{"compound": "CoNi5O8", "space_group": "F-43m, No. 216", "method": "HLE17", "average DOS within approximately ±0.4 eV of the Fermi level [states/eV per atom]": 0.787, "spin polarization ratio near the Fermi energy [%]": 29.09, "largest on-site spin moment [Bohr magnetons]": 2.409}
{"compound": "U2PN2", "space_group": "I4/mmm, No. 139", "method": "HSE06 hybrid DFT", "mean atomic volume [Å³/atom]": 15}
{"compound": "MoWCoNi2Si4", "space_group": "C2", "system": "at 16 GPa", "method": "HSE06 hybrid DFT", "mean atomic volume [Å³/atom]": 13}
{"compound": "MgCd2Ni2O5", "space_group": "Cm, No. 8", "method": "HISS", "magnetization M [μB per atom]": 0.2}
{"compound": "Ag2CdSiS3Te", "space_group": "Cm, No. 8", "system": "(001) plane strained biaxially by +2.4%", "method": "vdW-DF-cx", "electron band mass [mₑ]": 0.14}
{"compound": "HgCoC4N4Se4", "space_group": "I-4, No. 82", "system": "(001) plane strained biaxially by +1.6%", "lab value": "unstrained HgCoC4N4Se4 (I-4): volume 21.00 Å³/atom (213 K, diffraction)", "method": "DFT (PBEsol)", "remark": "doubtful: it relaxed to a cell whose proportions differ from the given one's by over 8%", "mean atomic volume [Å³/atom]": 22}
{"compound": "Ce2GeCl2", "space_group": "P-3m1, No. 164", "system": "under 6 GPa pressure", "method": "PBEsol+SOC", "average DOS within approximately ±0.2 eV of the Fermi level [states/eV per atom]": 2.885, "largest on-site spin moment [Bohr magnetons]": 0.720, "maximum absolute site-resolved orbital moment m_orb [Bohr magnetons]": 0.690}
{"compound": "D022 NbAl3", "space_group": "I4/mmm", "system": "+1% biaxial strain in the (110) plane", "lab value": "unstrained NbAl3 (DO22, I4/mmm): density 4.5 g/cm³ (approximate); unstrained NbAl3 (I4/mmm): a = 3.845, c = 8.601 Å (diffraction)", "method": "r2SCAN meta-GGA", "lattice parameter a [angstrom]": 3.849, "unit-cell parameter c [angstrom]": 8.663, "density [g cm⁻³]": 4.500, "average nearest-neighbour interatomic distance [angstrom]": 2.704, "shortest Al nearest-neighbour distance [angstrom]": 2.704, "maximum first-shell Al–neighbour separation r_max [angstrom]": 2.897}
{"compound": "Co3Ni2AgIn2", "space_group": "R3m, No. 160", "method": "SevenNet-0 (machine-learned potential)", "mean atomic volume [Å³/atom]": 14}
{"compound": "molybdenum diarsenide", "space_group": "Cmc21, No. 36", "method": "DFT (PBEsol)", "average DOS within approximately ±0.2 eV of the Fermi level [states/eV per atom]": 0.200}
{"compound": "tetragonal strontium tin oxide", "space_group": "I4/mcm, No. 140", "lab value": "SrSnO3 (orthorhombic perovskite, Pnma): band gap 4.27 eV (indirect)", "method": "HSE06 hybrid DFT", "theoretical bandgap [eV]": 3.5}
{"compound": "PtPd3Ni4", "space_group": "I4/mmm, No. 139", "method": "DFT (PBEsol)", "remark": "doubtful: the k-mesh, or the interpolation on it, may be too coarse", "magnetization M [μB per atom]": 0.5}
{"compound": "Ag2AlGaS4", "space_group": "I-42m, No. 121", "method": "HSE06 hybrid DFT", "formation energy [eV per atom]": -0.7}
{"compound": "La5Cd2Sn", "space_group": "I4/mcm, No. 140", "system": "in the La5Zn2Sn lattice", "method": "DFT (PBEsol)", "average DOS within approximately ±0.4 eV of the Fermi level [states/eV per atom]": 1.202}
{"compound": "RbInBiH", "space_group": "P3m1", "method": "optB88-vdW", "remark": "doubtful: the gap is so narrow that the bands may be crossed or inverted", "theoretical Eg^dir [eV]": 0.056}
{"compound": "Cs2SnCl3Br", "space_group": "I4mm, No. 107", "method": "DFT-LDA", "mean atomic volume [Å³/atom]": 35}